Simulation summary

HfNbCu (space group P4/nmm); mBEEF; E_f: -0.1 eV atom⁻¹
B3As2Sb (space group P3m1); DFT (LDA); E_f: 0.2 eV atom⁻¹
alpha-magnesium chloride (space group R-3m); rVV10; E_f: -2.1 eV atom⁻¹ [lab value: formation enthalpy -641.7 kJ/mol, or -2.217 eV/atom (298 K, reviewed thermochemical data)]
Bi2Na2O2SSe (space group P4mm); BEEF-vdW; E_f: -1.0 eV atom⁻¹
Ni2RuY3 (space group P4/mmm); MACE-MPA-0 (machine-learned potential); E_f: -0.4 eV atom⁻¹
NbHfZrN3 (space group P3m1); vdW-DF3-opt1; E_f: -1.8 eV atom⁻¹
CuCa2O4 (space group I4/mmm); DFT-r2SCAN; E_f: -2.0 eV atom⁻¹
GaIn3P3Sb (space group Cm); DFT-HSE06; E_f: -0.3 eV atom⁻¹
ordered Cs0.5K0.5S (space group Imm2); DFT (LDA) (remark: doubtful: it includes the strain energy of another functional's geometry); E_f: -1.0 eV atom⁻¹
In2ZnHfLi2 (space group I4mm); DFT-r2SCAN; E_f: -0.3 eV atom⁻¹
ZrPt2S5Se (space group P3m1); r2SCAN+D3(BJ); E_f: -0.9 eV atom⁻¹
InIr2Y2 (space group Immm); PET-OMat-S (machine-learned potential); E_f: -0.8 eV atom⁻¹
PbHgAg2Te4 (space group I-42m); SG4; E_f: 0.0 eV atom⁻¹
Zn2Ag2Sr (space group I4/mmm); DFT-HSE06 (remark: doubtful: it relaxed to a cell whose proportions differ from the given one's by over 8%); E_f: -0.2 eV atom⁻¹
HgPb5S6 (space group P-3m1); SevenNet-l3i5 (machine-learned potential); E_f: -0.4 eV atom⁻¹
Zr3RhNi2 (space group P4/mmm); DFT-HSE06; E_f: -0.5 eV atom⁻¹
Ga2AlInAs3Sb (space group Cm); DFT-PBEsol; E_f: -0.2 eV atom⁻¹
InHfS2 (space group R-3m); DFT (LDA) (remark: doubtful: it includes the strain energy of another functional's geometry); E_f: -1.2 eV atom⁻¹
Be2Si2N3Sb (space group C2); DFT-PBEsol; E_f: -0.6 eV atom⁻¹
Zn2Rh4HfMg (space group P4/mmm); r2SCAN+SOC; E_f: -0.7 eV atom⁻¹
RhMo2Nb2Ta (space group I4mm); PET-MAD-S 1.6 (machine-learned potential); E_f: -0.3 eV atom⁻¹
YIn2Sc3N6 (space group Amm2); DFT-r2SCAN; E_f: -1.3 eV atom⁻¹
NaK2AgO2 (space group I4/mmm); PBEsol+D3 (remark: doubtful: it includes the strain energy of another functional's geometry); E_f: -1.0 eV atom⁻¹
WNbSi2C4 (space group P3m1); DFT-PBEsol; E_f: 0.1 eV atom⁻¹